First-principles data

As measured, InN (P63mc) has a volume of 15.39 Å³/atom (diffraction). At the DFT-r2SCAN level, InN (indium nitride) (P42/mnm, No. 136) shows a volume per atom of 16.4 Å3/atom.
According to DFT (LDA), the (100) surface of RbLiCl2 (Cmcm) (10.2 Å film) has an ionization potential (IP) of 6.29 eV.
According to DFT (LDA), the (10-10) surface of SrAu2AgZn2 (P-3m1) (7.7 Å film) has an electronic density of states near the Fermi level (within about 0.2 eV) of 0.378 states/eV per atom.
According to DFT-r2SCAN, Ge substituting for Si in Zr2Si2TeSe (P4mm) (1 in 8) has an electronic density of states near the Fermi level (within about 0.4 eV) of 0.171 states/eV per atom.
At the r2SCAN+rVV10 level, Ir_{Te} in paratellurite (TeO2) (sublattice concentration 1/8) (remark: doubtful: it includes the strain energy of another functional's geometry) shows a substitutional energy of 2.82 eV.
According to LAK, neutral N_{Al} in AlBN2 (P3m1, No. 156) (36-atom supercell, elemental reference states) (remark: doubtful: it includes the strain energy of another functional's geometry) has a defect formation energy of 7.19 eV.
At the PBEsol+SOC level, the (100) face of UAsTe (P4/nmm, No. 129) (10.2 Å slab) shows an electronic density of states near the Fermi level (within about 0.2 eV) of 1.974 states/eV per atom, a maximum local spin moment of 1.594 μB and a magnitude of the largest atomic orbital magnetic moment of 2.554 μB.
In the lab, undoped MgSiO3 (enstatite, Pbca) shows a band gap of 8.8 eV (300 K, normal-incidence specular reflectance). According to r2SCAN+rVV10, Ta_{Mg} in akimotoite (MgSiO3) (R-3, No. 148) (sublattice concentration 1/8) has a calculated maximum bandgap in the neighbourhood of the Fermi energy of 4.686 eV and a calculated gap between the highest occupied and lowest unoccupied levels of 1.811 eV.
At the vdW-DF-cx level, W_{Cr} in Y2CrMoCSi2 (Cm, No. 8) (sublattice concentration 1/4) (remark: doubtful: it includes the strain energy of another functional's geometry) shows a substitutional energy of 0.12 eV.
At the HSEsol level, neutral V_{Se} (site 3 of 3) in Pb3Se2Te (P2/m, No. 10) (24-site supercell) shows a calculated maximum bandgap in the neighbourhood of the Fermi energy of 0.518 eV and a calculated gap between the highest occupied and lowest unoccupied levels of 0.000 eV.
At the DFT-PBEsol level, intermetallic Pd3AgZn (C2/m, No. 12) shows a bulk modulus B of 167 GPa.
At the r2SCAN+rVV10 level, Mo2STeSe2 (Pm, No. 6) shows an electronic density of states near the Fermi level (within about 0.4 eV) of 0.281 states/eV per atom and a mixing energy relative to Mo2STe3 and Mo2SSe3 in the Pm structure of -13.25 meV atom⁻¹.
At the BEEF-vdW level, the (0001) face of intermetallic Mg4PdZn2 (R-3m, No. 166) (21.6 Å slab) shows an electronic density of states near the Fermi level (within about 0.2 eV) of 0.369 states/eV per atom.
At the MACE-MPA-0+D3(BJ) (machine-learned potential) level, Zr4O4Te3S (I4mm, No. 107) (remark: doubtful: it relaxed to a cell whose proportions differ from the given one's by over 8%) shows a bulk modulus B of 88 GPa.
According to SevenNet-0 (machine-learned potential), Cd6SnSi5P9As3 (P1, No. 1) (middle dopant–dopant configuration) has a pair interaction energy (negative = attractive) of -0.051 eV.
At the BEEF-vdW level, the (010) face of intermetallic Hf6CoPd2 (Amm2, No. 38) (20.6 Å slab) (remark: doubtful: it includes the strain energy of another functional's geometry) shows a specific surface energy of 1.53 J/m².
At the PET-OMat-S (machine-learned potential) level, the (001) face of intermetallic Fe6CoPd5 (Immm, No. 71) (5.6 Å slab) shows a specific surface energy of 1.75 J/m².
When bulk ZnO (wurtzite, P63mc) is measured, the band gap is 3.44 eV (low temperature). At the vdW-DF2 level, the (110) face of ZnO (zinc oxide) (I4/m, No. 87) (5.8 Å slab) shows a calculated minimum direct band gap of 1.518 eV.
According to DFT-PBEsol, Sc2CrH6 (Fm-3m) has a lowest zone-center optical phonon frequency (negative if imaginary) of 227.5 cm⁻¹.
According to rVV10, a 2D sheet of SrHI (P4/nmm, No. 129) (layer count 1) has a cleavage energy Ecl of 0.32 J/m².
According to DFT-PBEsol, intermetallic Ta2NbCo2Mo4 (C2/m, No. 12) has an electronic density of states near the Fermi level (within about 0.4 eV) of 0.929 states/eV per atom, a spin polarization near EF of -7.12 % and a maximum local spin moment of 1.004 μB.
According to DFT-r2SCAN, Cs4AcY3Te8 (cesium actinium yttrium telluride) (C2/m, No. 12) has a ΔHf of -1.69 eV atom⁻¹.
According to DFT (LDA), the (010) surface of PbCd2ZnSe4 (Cm) (6.4 Å film) has an electron affinity (EA) of 3.90 eV.
At the DFT-HSE06 level, the (10-10) face of ScAg2InO4 (scandium silver indium oxide) (P-3m1, No. 164) (11.2 Å slab) shows an average nearest-neighbour interatomic distance of 2.072 Å, an extent of the slab's atomic coordinates along the surface normal of 10.46 Å and a minimum interatomic distance of 2.012 Å.